Calculated properties

compound  symmetry  case  experimental value  theory  calculated E_gap [eV]
trigonal TiTlLiF₆  P312  -1.5% biaxial strain in the (0001) plane  -  DD-r2SCANH  7.37
tetragonal AlScPAs  I4₁md  -  -  DFT-HSE06  0.00
orthorhombic InFe₅  Cmmm  -  -  mBEEF  0.00
tetragonal GdBa₂SbO₆  P4/mmm  P4/mmm order with 67% unlike pairs  GdBa2SbO6 (Fm-3m): band gap = 4.46 eV (UV-Vis reflectance)  DFT-HSE06  3.01
Sc5Ga3N8  Cmm2  -  -  DSH  2.40
rhombohedral CdH₁₂TeO₉  R3  -  -  evGW0@r2SCAN  6.91
tetragonal Co₂Pt₅Zr  I4/mmm  spins alternating (100) planes  -  HSE12s  0.00
rhombohedral In₂AgAu₂Cu  R3m  -  -  DFT-HSE06  0.00